Computed values

We ran DFT-PBE on vanadium tantalum oxide (VTaO4) in Cmmm and found that its atomic volume is 11.3 Å3/atom.
When potassium sodium indium telluride (KNaIn2Te4) in I422 is calculated with DFT-PBEsol, the atomic volume is 31.7 Å3/atom.
When wurtzite GaN in P63mc is calculated with PET-MAD-S 1.6 (machine-learned potential), the atomic volume is 11.4 Å3/atom. Measurements on GaN (P63mc) find a volume of 11.52 Å³/atom (diffraction).
When Rh2O3(II)-type In2O3 is calculated with SevenNet-0 (machine-learned potential), the atomic volume is 12.9 Å3/atom. In the lab, In2O3 (R-3c) shows a volume of 12.61 Å³/atom (diffraction).